DFT results

CaCo₅ (space group P6/mmm), point defect La_Ca, 1 out of 6; PBEsol+DMFT; largest lasting moment of a d shell in the paramagnet: 1.080 μB; largest instantaneous moment of a d shell: 1.658 μB
Ca2Pt4Zn3Ga (space group P-4m2), neutral Ca interstitial, 30-atom cell, from the pure elements; r²SCAN+SOC (remark: doubtful: it includes the strain energy of another functional's geometry); formation energy: 2.19 eV
Na₄InBr₅, (100)-oriented slab, t_film ≈ 14 Å, surface ∥ parent {310}_cubic, outermost Na → Li; hybrid DFT (HSE06); ionization potential: 4.83 eV
GaAl₂N₂As (space group P1), point defect V_N⁰ (next to 3 Al and 1 Ga), 24-atom simulation cell, with respect to the elemental phases; optB88-vdW (remark: doubtful: it includes the strain energy of another functional's geometry); formation energy: 4.42 eV
NaCl-type scandium monosulfide, point defect Sn_Sc, 1 out of 16; DFT (PBEsol); substitution energy: 4.35 eV
Ag₅SnP₂Se₈ (space group P1), middle pair; mBEEF (remark: doubtful: it includes the strain energy of another functional's geometry); interaction energy of the pair (negative for attraction): -0.390 eV
La₂CrO₆(0 0 1) surface (space group C2/c), 8.0 Å thick layer; BEEF-vdW; electron affinity: 3.16 eV
WTiSi₃C₅ (space group P3m1), point defect B_C (next to 1 Si and 3 Ti), 1 out of 20; optB86b-vdW (remark: doubtful: it includes the strain energy of another functional's geometry); substitution energy: 1.69 eV
NaTePO5 (space group P-1), S substituting for O (site 5 of 5), 1 in 20; r²SCAN0; calculated widest gap near the Fermi level: 5.663 eV; calculated gap between filled and empty levels: 5.663 eV [measured: undoped NaTePO5 (P-1): band gap 3.83 eV (powder, 298 K, UV-vis-NIR diffuse reflectance)]
ZrNb2N3 (space group P-6m2), neutral N vacancy (site 1 of 3), 48-atom cell, from the pure elements; DFT (r2SCAN); formation energy: 3.42 eV
TaPt₉Cu₂ (space group P4/mmm), point defect Nb_Ta, 1 out of 4; N12 (remark: doubtful: it includes the strain energy of another functional's geometry); substitution energy: 0.19 eV
CoPd₃(1 0 0) surface (space group I4/mmm), 5.7 Å thick layer; DFT (PBEsol); net magnetic moment: 0.78 μB per atom
PtPdCuSn (space group I-4m2), Co substituting for Pt, 1 in 8; DFT (r2SCAN) (remark: doubtful); substitution energy: 1.34 eV
ErH3O3 (space group P63/m); HISS (remark: not the ground state); calculated band gap: 6.58 eV
monazite lanthanum phosphate, point defect V_La⁰, 24 atoms/cell; DFT (r2SCAN); mean outward shift of the defect site's first shell of neighbours: 0.141 Å; largest shift of a host atom: 0.420 Å
LaScP(1 0 0) surface (space group I4/mmm), 4.2 Å thick layer; rev-vdW-DF2; work function: 2.93 eV